First-principles data

Q: What does hybrid DFT (HSE06) give for KSbS2 (C2/c)?
A: The calculated minimum direct energy gap is 2.25 eV and the calculated band gap including spin-orbit coupling is 2.13 eV.
In experiments on it, the band gap is 1.67 eV (polycrystal, 300 K, database entry flagged as not calculated).

Q: What does hybrid DFT (HSE06) give for LiScSn (F-43m)?
A: The calculated minimum direct energy gap is 1.38 eV, the theoretical density is 3.76 g/cm³ and the decomposition energy (negative if stable) is 212 meV atom⁻¹.